orthorhombic PbGe2Te3 (#71); HSE06@PBE; calculated smallest valence-to-conduction band gap at the same k-point 0.819 eV
hexagonal-diamond Ge (P63/mmc); PET-MAD-S 1.6 (machine-learned potential) (remark: without LO-TO splitting); highest optical phonon frequency at Γ 290 cm⁻¹ [lab value: highest zone-centre phonon 299 cm⁻¹ (4-layer polytype, powder, Raman)]
trigonal TiTaN2 (#156), +2.4% (0001) biaxial strain; r²SCAN; density of electronic states g(E) within roughly 0.2 eV on either side of the Fermi level 0.630 states/eV per atom; Fermi-surface average of v_F 3.089 10⁵ m/s; E(ε) − E(0) 11.76 meV/atom; mean in-plane stress σ_∥ (positive = tensile) 6.331 GPa
Pd2Pt3 (I4/mmm); r²SCAN; calculated E_gap 0.00 eV
trigonal WMo2CrN4 (#164); LAK; calculated E_gap 0.00 eV
tetragonal Fe2Co3Pt3 (#99), [100] axis strained uniaxially by -1%; LDA; density of electronic states g(E) within roughly 0.2 eV on either side of the Fermi level 0.886 states/eV per atom; spin polarisation of the electronic states near the Fermi level -26.67 %; maximum atom-resolved spin moment 2.920 Bohr magnetons
Sc3InAl4N8 (R-3m); PET-MAD-S 1.6+D3(BJ) (machine-learned potential); formation enthalpy -1.57 eV/atom
trigonal Al3PAs2 (#156), +2.4% (0001) biaxial strain, out-of-plane dimension fixed; GGA-PBEsol; static ε_r 11.7
Cu2O (Pn-3m), +2.4% biaxial strain in the (111) plane, other dimensions held; rigid-ion Morse (force field) (remark: without LO-TO splitting); highest optical phonon frequency at Γ 615 cm⁻¹ [lab value: unstrained Cu2O (cuprite, Pn-3m): highest zone-centre phonon 605 cm⁻¹ (single crystal, infrared reflectance with Kramers-Kronig transformation)]
Mg3CdF8 (C2/m); SevenNet-l3i5 (machine-learned potential); formation enthalpy -3.22 eV/atom
pyrophanite (MnTiO3) (#148), in the ZnTiO3 lattice; HSEsol; calculated E_gap 2.90 eV
alpha-cristobalite SiO2 (#92); BKS (force field); volume 13.2 Å³/atom [lab value: volume 14.40 Å³/atom (338 K, diffraction)]
triclinic Li2Ga2SiGe3O12 (#1), in the Li2Al2SiGe3O12 lattice; GGA-PBE (remark: doubtful); directionally averaged hole effective mass (harmonic mean) 3.760 m_e
rock-salt ZrN (#225); AM05 (remark: without LO-TO splitting); highest optical phonon frequency at Γ 500 cm⁻¹
CaNb2V2O11 (R-3m); r²SCAN; magnetization M 0.00 μ_B/atom
cubic BaZrO3, -0.75% (001) biaxial strain; LDA; volume 14.2 Å³/atom [lab value: unstrained BaZrO3 (Pm-3m): volume 14.73 Å³/atom (diffraction)]